BaCo2Mn2O8 (C2/m)
functional: r2SCAN
magnetic moment per atom: 0.00 μB/atom

InGaS2 (P63mc), on the lattice of InGaSe2
functional: PET-OMat-S+D3(BJ) (machine-learned potential)
lowest ω_opt(Γ) (< 0 if imaginary): 13.91 cm^-1

NbSi5C3Ge3 (P3m1)
functional: rev-vdW-DF2
volume per atom: 14.8 Å³/atom

In2Ga3Al3N8 (Pm)
functional: HSE06@PBE
calculated band-gap energy: 2.23 eV

HfZrRe2Si2 (Amm2, orthorhombic), -2.25% uniaxial strain along [100]
functional: PBE
maximum first-shell bond length around zirconium: 2.992 angstrom
mean transverse strain ε_trans: 0.619 %

InAlGa2Sb4 (Cm, monoclinic)
functional: PBE
volume per atom: 31.6 Å³/atom

D019 Mg3Al
functional: PBEsol
volume per atom: 20.6 Å³/atom

Nd3Mn3Sb4 (Fdd2, orthorhombic)
functional: PBE
a: 14.08 angstrom
length of lattice vector b: 14.18 angstrom
unit-cell parameter c: 9.936 angstrom

bcc silicon (Im-3m, cubic)
functional: SCC-DFTB (tight binding)
remark: doubtful: it includes the strain energy of another functional's geometry
energy difference ΔE with respect to the Pm-3m phase: 524.8 meV/atom

ScAlB2N4 (P1, triclinic), P1 order with 67% unlike pairs
functional: MACE-MPA-0 (machine-learned potential)
arithmetic mean of the Voigt and Reuss shear moduli: 49.34 GPa
E_VRH: 131.3 GPa
maximum zone-centre vibrational frequency of the computational cell: 1180 cm^-1
Hill-averaged Poisson ratio: 0.330
aggregate compressional wave velocity V_P: 8.336 km s⁻¹
v_t (polycrystal): 4.197 km s⁻¹

Sr2HfSiO6 (Fm-3m, cubic)
functional: LDA
direction-averaged optical dielectric constant: 4.265
long-wavelength index of refraction (isotropic average): 2.065
double refraction (n_e − n_o): 0.000

Sc2HfO5 (Cmc21, orthorhombic), -1.2% uniaxial strain along [100]
functional: WC
conduction-band effective mass: 1.75 m₀

WS2, sheet
functional: PBE
hole conductivity effective mass (directional harmonic mean): 0.410 m₀
mean in-plane stiffness (2D Young's modulus): 142.4 N/m

B2 ScAg (Pm-3m, cubic)
functional: MACE-MPA-0 (machine-learned potential)
bulk modulus: 72 GPa

Ti3SSe5 (P3m1)
functional: r²SCAN+rVV10
mean density of states in a window of roughly ±0.2 eV centred on E_F: 0.236 states/eV per atom

FeSe (Fm-3m), at 3 GPa
functional: SevenNet-0 (machine-learned potential)
volume per atom: 15.9 Å³/atom
experiment: FeSe (P4/nmm) at ambient pressure: volume = 19.65 Å³/atom (293 K, diffraction)

Al2CS (R-3m, rhombohedral), -0.5% uniaxial strain along [1-100]
functional: PBE
mean transverse strain ε_trans: 0.071 %

tetragonal strontium titanate (I4/mcm, tetragonal), -1.2% biaxial strain in the (001) plane
functional: PBE
remark: without LO-TO splitting
highest Γ-point phonon frequency: 802 cm^-1
experiment: unstrained SrTiO3 (cubic perovskite, Pm-3m): highest zone-centre phonon = 546.1 cm⁻¹ (single crystal, 300 K, FTIR reflectivity)

VNb2TaO8 (P2/m), -0.5% biaxial strain in the (100) plane
functional: PBEsol
volume per atom: 11.3 Å³/atom

LaSbSc2O6 (R32), at 8 GPa
functional: PBEsol
hole conductivity effective mass (directional harmonic mean): 1.188 m₀

Ba4Hf3ZrS12 (P-1)
functional: PBEsol
conduction-band effective mass: 0.27 m₀

BaPbSO6 (F-43m)
functional: PBE
remark: without LO-TO splitting
highest Γ-point phonon frequency: 723 cm^-1

Ge7Sn (Pmn21)
functional: PBEsol
volume per atom: 24.2 Å³/atom

Mg4SnO5 (R-3m)
functional: PBE
volume per atom: 10.9 Å³/atom